r²SCAN gives orthorhombic KLaSrSSe$_2$ [Cmcm, #63] a cell volume per atom of 61.2 Å3/atom.
PET-MAD-S 1.6 (machine-learned potential) predicts that tetragonal In$_2$BP$_3$ [I$\bar{4}$m2, #119] (-0.5% biaxial strain in the (001) plane) has an energy difference ΔE with respect to the unstrained lattice of 0.413 meV/atom and a mean in-plane stress (negative in compression) of -0.655 GPa.
In the lab, Sb2S2Se (alloy, Pnma) shows a band gap of 1.42 eV (film, optical transmission). LDA predicts that rhombohedral Sb$_2$S$_2$Se [R$\bar{3}$m, #166] (at 2 GPa) has a calculated band-gap energy of 0.00 eV.
r²SCAN gives orthorhombic CN [Pnnm, #58] (+0.5% uniaxial strain along [010]) a calculated smallest direct gap of 4.955 eV.
r²SCAN predicts that orthorhombic NiCoGeSi [Pmn2$_1$, #31] has an E$_f$ of -0.31 eV atom⁻¹.
PBEsol predicts that tetragonal YGeS [P4/nmm, #129] has an electron-phonon resistivity at 300 K of 23.7 μΩ cm.
PBEsol gives cubic PbZnCs$_2$Cl$_6$ [Fm$\bar{3}$m, #225] a cell volume per atom of 29.1 Å3/atom.
r²SCAN predicts that ZrTiO2 [P321] has an E$_f$ of -2.82 eV atom⁻¹.